Crystal & Space group & System & Method & Remark & Result & experimental value \\
\hline
CaTi2O4-type MgAl$_2$O$_4$ & - & - & r²SCAN+D3(BJ)-ATM & - & mean electronic relative permittivity 3.088; long-wavelength refractive index (mean over directions) 1.757 & MgAl2O4 (Fd-3m): electronic permittivity 2.77 (300 K, infrared reflectance); MgAl2O4 (spinel, Fd-3m): refractive index 1.718 (at 589 nm, red gem spinel) \\
triclinic Sr$_2$B$_2$S$_5$ & P1, #1 & - & DFT-r2SCAN & - & mean electronic relative permittivity 3.824; long-wavelength refractive index (mean over directions) 1.956 & - \\
Ag3NO3S & R3c & - & DFT-PBEsol & - & mean electronic relative permittivity 5.176; long-wavelength refractive index (mean over directions) 2.275 & - \\
monoclinic SnSiGe$_4$N$_8$ & Pm, #6 & - & r²SCAN+D3(BJ)-ATM & - & mean electronic relative permittivity 4.876; long-wavelength refractive index (mean over directions) 2.208 & - \\
cubic Ca$_2$BrF$_3$ & Pn$\bar{3}$m, #224 & - & DFT-r2SCAN & - & mean electronic relative permittivity 2.519; long-wavelength refractive index (mean over directions) 1.587; birefringence (extraordinary less ordinary index) 0.000 & - \\
rhombohedral Mg$_3$ZnSn$_2$O$_8$ & R$\bar{3}$m, #166 & - & r²SCAN+D3(BJ) & - & mean electronic relative permittivity 3.794; long-wavelength refractive index (mean over directions) 1.948 & - \\
monoclinic Na$_2$S$_2$O$_5$ & P2$_1$/m, #11 & - & DFT-r2SCAN & - & mean electronic relative permittivity 2.532; long-wavelength refractive index (mean over directions) 1.591 & - \\
dreyerite (BiVO$_4$) & - & - & DFT (LDA) & - & mean electronic relative permittivity 5.824; long-wavelength refractive index (mean over directions) 2.413; birefringence (extraordinary less ordinary index) 0.362 & BiVO4 (phase not stated): refractive index 2.45 (single crystal, at 670 nm, mean refractive index) \\
low-cristobalite AlPO4 & C2221 & - & DFT-r2SCAN & - & mean electronic relative permittivity 2.148; long-wavelength refractive index (mean over directions) 1.466 & AlPO4 (P3221): electronic permittivity 2.32 (in the basal plane, optical value quoted from Weber's handbook); AlPO4 (berlinite, P3121): refractive index 1.524 (mean of ordinary and extraordinary indices, wavelength not clearly stated) \\
monoclinic Na$_3$Ag$_2$AuC$_6$ & C2/m, #12 & - & DFT-PBEsol & - & mean electronic relative permittivity 4.513; long-wavelength refractive index (mean over directions) 2.124 & - \\
tetragonal SrBaTi$_2$N$_4$ & P4mm, #99 & - & DFT-PBEsol & doubtful & mean electronic relative permittivity 9.994; mean lattice thermal conductivity at 300 K 6.943 W/(m K); lattice thermal conductivity across the c axis at 300 K 7.852 W/(m K); lattice thermal conductivity along the c axis at 300 K 5.125 W/(m K); mean lattice thermal conductivity at 300 K with a single isotope of each element 6.985 W/(m K); long-wavelength refractive index (mean over directions) 3.161 & - \\
orthorhombic AgAlO$_2$ & - & (001) biaxial strain, ε = -3.6% & r²SCAN+D3(BJ) & - & mean electronic relative permittivity 3.973; long-wavelength refractive index (mean over directions) 1.993 & - \\
β-PtI2 & P21/c & - & DFT-r2SCAN & doubtful: differences from other cells or methods may come from unequal k-meshes, smearings or other settings & mean electronic relative permittivity 7.409 & - \\
tetragonal Cs$_2$O$_8$IBr & I$\bar{4}$m2, #119 & - & HLE16 & - & mean electronic relative permittivity 2.170; long-wavelength refractive index (mean over directions) 1.473; birefringence (extraordinary less ordinary index) -0.011 & - \\
triclinic Ba$_4$As$_9$P$_3$ & P1, #1 & - & DFT-PBEsol & doubtful & mean electronic relative permittivity 12.89; long-wavelength refractive index (mean over directions) 3.591 & - \\
Mg4Al3GaAs4O4 & P1 & - & r²SCAN+D3(BJ) & - & mean electronic relative permittivity 6.586; long-wavelength refractive index (mean over directions) 2.566 & - \\
cubic Ca$_2$TiPbO$_6$ & Fm$\bar{3}$m, #225 & - & DFT (LDA) & - & mean electronic relative permittivity 5.506; long-wavelength refractive index (mean over directions) 2.346; birefringence (extraordinary less ordinary index) 0.000 & - \\
La4Se3SCl4 & Pm & +2.4% biaxial strain in the (001) plane & r²SCAN+D3(BJ) & - & mean electronic relative permittivity 6.048; long-wavelength refractive index (mean over directions) 2.459 & - \\
Sr3As2 & P-3m1 & - & DFT-PBEsol & doubtful & mean electronic relative permittivity 8.858; mean lattice thermal conductivity at 300 K 1.771 W/(m K); lattice thermal conductivity across the c axis at 300 K 1.765 W/(m K); lattice thermal conductivity along the c axis at 300 K 1.785 W/(m K); mean lattice thermal conductivity at 300 K with a single isotope of each element 1.772 W/(m K); long-wavelength refractive index (mean over directions) 2.976 & - \\
ZnV2O6 & Amm2 & at 2 GPa & DFT-r2SCAN & - & mean electronic relative permittivity 3.847; long-wavelength refractive index (mean over directions) 1.962 & - \\
rhombohedral BiAlO3 & R3c & - & r²SCAN+D3(BJ) & - & mean electronic relative permittivity 5.496; long-wavelength refractive index (mean over directions) 2.344; birefringence (extraordinary less ordinary index) -0.059 & - \\
tetragonal Na$_2$SCl$_4$IBr & I4, #79 & - & SOGGA & - & mean electronic relative permittivity 4.608; long-wavelength refractive index (mean over directions) 2.147; birefringence (extraordinary less ordinary index) 0.580 & - \\
rhombohedral BaSrI$_3$Cl & R3m, #160 & - & DFT-PBEsol & - & mean electronic relative permittivity 3.756; long-wavelength refractive index (mean over directions) 1.938; birefringence (extraordinary less ordinary index) -0.007 & - \\
SrCaYAgSe4 & P2/m & +1.6% biaxial strain in the (001) plane & DFT-PBEsol & doubtful & mean electronic relative permittivity 7.247; long-wavelength refractive index (mean over directions) 2.692 & - \\